I₆Pb₅S₂ [C2/m, no. 12] | GGA-PBE | formation energy from the elements: -0.6 eV/atom
Ga₂GeS₆Sn [Fdd2, no. 43] | revPBE+D3 (remark: D3 may have made this false; it relaxed far from the starting structure) | formation energy from the elements: -0.5 eV/atom
defect stannite HgIn₂Te₄ | PBE+D3 | formation energy from the elements: -0.2 eV/atom
Ca2Ge [Pnma] | PBE0 | formation energy from the elements: -0.7 eV/atom
Al₃CeNi₂ [P6/mmm, no. 191] | r²SCAN+rVV10 | energy required to separate the solid into free neutral atoms: 4.83 eV/atom
2H-AlN | PBE0 | calculated bandgap energy: 6.3 eV; vs measured: band gap = 6.2 eV (2H, direct)
sulvanite Cu₃S₄V | revTPSS | volume per atom: 19 A^3/atom; vs measured: volume = 19.59 Å³/atom (diffraction)
orthorhombic InO₄V | PBE+D3 | c33: 138 GPa | c44: 43.9 GPa | c66: 33.8 GPa